First-principles data

In experiments on Fe2Ti (P63/mmc), the ordered moment is 1.4 μB (for Fe, the largest, on the 6h site, at 4 K). hexagonal Laves phase Fe2Ti was studied in r²SCAN, where its maximum local moment m_max equals 2.56 Bohr magnetons, its magnetization equals 1.00 T and its magnitude of the spin polarization at the Fermi level equals 11 %.
Within r²SCAN+U, Mn4Li6TeF12 (I-43m) is found to have a density of 2.88 g/cc and an energy relative to the most stable decomposition products of 75 meV atom⁻¹.